DFT results

hybrid DFT (HSE06) predicts that Cd3AsI3 (Cmc21) has a computed minimum vertical gap between the valence and conduction bands of 2.01 eV. As measured, O5Te2 (P21) has a density of 5.69 g/cm³. hybrid DFT (HSE06) predicts that O5Te2 (P2_1) has a computed minimum vertical gap between the valence and conduction bands of 3.36 eV, a computed energy gap including spin-orbit interaction of 3.21 eV, a crystallographic density Dx of 5.51 g cm⁻³ and a decomposition energy ΔEd (compound minus competing phases) of -11 meV/atom. hybrid DFT (HSE06) predicts that As4Be2SiSn (Pc) has a computed minimum vertical gap between the valence and conduction bands of 1.43 eV and a computed energy gap including spin-orbit interaction of 0.95 eV. hybrid DFT (HSE06) predicts that Ni2O7Y2 (Fd-3m) has a computed minimum vertical gap between the valence and conduction bands of 1.82 eV. hybrid DFT (HSE06) gives Hf3N6Sc2 (C2/m) a computed minimum vertical gap between the valence and conduction bands of 2.14 eV and a computed energy gap including spin-orbit interaction of 1.38 eV. hybrid DFT (HSE06) gives CaO2Sr (P4/mmm) a computed minimum vertical gap between the valence and conduction bands of 4.94 eV and a computed energy gap including spin-orbit interaction of 4.90 eV. hybrid DFT (HSE06) predicts that Ag2CdGeO4 (I-42m) has a computed minimum vertical gap between the valence and conduction bands of 1.33 eV. hybrid DFT (HSE06) gives ilmenite NiO3Ti a computed minimum vertical gap between the valence and conduction bands of 4.23 eV. hybrid DFT (HSE06) predicts that Sn6SiO8 (F-43m) has a computed minimum vertical gap between the valence and conduction bands of 2.62 eV, a crystallographic density Dx of 5.16 g cm⁻³ and a decomposition energy ΔEd (compound minus competing phases) of 54 meV/atom. hybrid DFT (HSE06) predicts that As3Br2ClZn6 (I2_12_12_1) has a computed minimum vertical gap between the valence and conduction bands of 2.33 eV and a computed energy gap including spin-orbit interaction of 2.19 eV. Experimentally, Ba2In2O5 (Ima2) has an optical gap of 2.94 eV (at an unstated temperature, by diffuse reflectance spectroscopy, on a polycrystal). r²SCAN+U predicts that Ba2In2O5 (Ama2) has a computed minimum vertical gap between the valence and conduction bands of 1.37 eV. r²SCANh gives Al2Ca4Sb2Se3 (R-3m) a computed minimum vertical gap between the valence and conduction bands of 2.42 eV, a computed energy gap including spin-orbit interaction of 1.24 eV, a crystallographic density Dx of 3.86 g cm⁻³ and a decomposition energy ΔEd (compound minus competing phases) of 25 meV/atom. hybrid DFT (HSE06) gives CuKO21Si10 (P2/c) a computed minimum vertical gap between the valence and conduction bands of 3.20 eV. HSE06+D3 predicts that Cs6Sb2Se7 (P2_1) has a computed minimum vertical gap between the valence and conduction bands of 2.30 eV, a computed energy gap including spin-orbit interaction of 2.24 eV and a decomposition energy ΔEd (compound minus competing phases) of 16 meV/atom. hybrid DFT (HSE06) gives Bi3O6Y (R3) a computed minimum vertical gap between the valence and conduction bands of 3.69 eV. hybrid DFT (HSE06) predicts that Al3As2Sb (Imm2) has a computed minimum vertical gap between the valence and conduction bands of 1.64 eV and a computed energy gap including spin-orbit interaction of 1.53 eV. hybrid DFT (HSE06) predicts that CsTaTeO6 (Imma) has a computed minimum vertical gap between the valence and conduction bands of 4.63 eV, a crystallographic density Dx of 6.52 g cm⁻³ and a decomposition energy ΔEd (compound minus competing phases) of -89 meV/atom. hybrid DFT (HSE06) gives Al5As3Se3 (Cm) a computed minimum vertical gap between the valence and conduction bands of 2.00 eV. As measured, N4Si3 (Fd-3m) has a band gap of 4.8 eV (c (cubic)) and a density of 4.012 g/cm³ (γ (cubic spinel), polycrystal). hybrid DFT (HSE06) predicts that gamma-N4Si3 (Fd-3m) has a computed minimum vertical gap between the valence and conduction bands of 4.82 eV, a crystallographic density Dx of 4.06 g cm⁻³ and a decomposition energy ΔEd (compound minus competing phases) of 138 meV/atom. hybrid DFT (HSE06) predicts that LuY2CuO6 (P2/c) has a computed minimum vertical gap between the valence and conduction bands of 2.46 eV. r²SCAN+U predicts that B2CrO6Ti (R-3) has a computed minimum vertical gap between the valence and conduction bands of 1.69 eV. hybrid DFT (HSE06) gives RbBiO3 (R-3) a computed minimum vertical gap between the valence and conduction bands of 2.74 eV and a computed energy gap including spin-orbit interaction of 2.62 eV. hybrid DFT (HSE06) gives InKSe (P6_3mc) a computed minimum vertical gap between the valence and conduction bands of 1.95 eV and a computed energy gap including spin-orbit interaction of 1.82 eV. In experiments on AlP (F-43m), the smallest direct gap is 3.56 eV (300 K). hybrid DFT (HSE06) gives AlP (P2/m) a computed minimum vertical gap between the valence and conduction bands of 2.06 eV. HSE06+D3 gives FH4In3O6 (P2_1/m) a computed minimum vertical gap between the valence and conduction bands of 4.10 eV, a computed energy gap including spin-orbit interaction of 4.10 eV, a crystallographic density Dx of 5.42 g cm⁻³ and a decomposition energy ΔEd (compound minus competing phases) of 15 meV/atom. hybrid DFT (HSE06) gives AgAu2In3O6 (C2/m) a computed minimum vertical gap between the valence and conduction bands of 1.36 eV and a computed energy gap including spin-orbit interaction of 1.27 eV. hybrid DFT (HSE06) gives Ac3CsSb2Te2 (R-3m) a computed minimum vertical gap between the valence and conduction bands of 1.36 eV and a computed energy gap including spin-orbit interaction of 0.65 eV. DFT-PBEsol predicts that GeO6TiZr (P321) has a computed minimum vertical gap between the valence and conduction bands of 2.69 eV. hybrid DFT (HSE06) gives Ag14Br18GaLi3 (P31m) a computed minimum vertical gap between the valence and conduction bands of 2.20 eV. hybrid DFT (HSE06) gives BaEuO5W (Pnma) a computed minimum vertical gap between the valence and conduction bands of 1.26 eV. hybrid DFT (HSE06) predicts that CaKO8P2Y (P6_4) has a computed minimum vertical gap between the valence and conduction bands of 6.77 eV. hybrid DFT (HSE06) gives MgSi16O32 (P2/m) a computed minimum vertical gap between the valence and conduction bands of 3.30 eV.